Simulation summary

formula, space group, functional, atomic volume [Å3/atom], observed
P, I213, DFT (r2SCAN), 19.5, "P (Cmce): volume 19.03 Å³/atom (293 K, diffraction)"
CaAg2Si2, I4/mmm, DFT (r2SCAN), 19.1, -
Ge2Te3, P-31m, r2SCAN+rVV10, 29.5, -
Mg4RhPt6Si6, Im-3m, DFT (r2SCAN), 15.1, -